{"compound": "Au2Ti", "space_group": "#63", "method": "EAM (force field)", "mean atomic volume [A^3/atom]": 17.7, "experiment": "Au2Ti (I4/mmm): volume = 16.74 Å³/atom (diffraction)"}
{"compound": "TaTiCo6", "space_group": "#107", "system": "(1,1) superlattice", "method": "MACE-MPA-0 (machine-learned potential)", "mean atomic volume [A^3/atom]": 12.1}
{"compound": "Zr3Sn", "space_group": "#194", "method": "r2SCAN", "mean atomic volume [A^3/atom]": 22.3, "experiment": "Zr3Sn (Pm-3n): volume = 22.31 Å³/atom (diffraction)"}
{"compound": "Ni4BC", "space_group": "#164", "system": "(2,2) superlattice", "method": "r2SCAN", "mean atomic volume [A^3/atom]": 9.1}
{"compound": "TiWMn", "space_group": "I4mm", "method": "SCAN", "mean atomic volume [A^3/atom]": 13.9}
{"compound": "PdRu", "space_group": "#164", "system": "(2,2) superlattice", "method": "PBEsol", "mean atomic volume [A^3/atom]": 14.0}
{"compound": "zeta-Ta4C3", "method": "HSE06", "mean atomic volume [A^3/atom]": 12.2}
{"compound": "Cs2CeI5Br", "space_group": "Cm", "method": "PBEsol", "mean atomic volume [A^3/atom]": 43.6}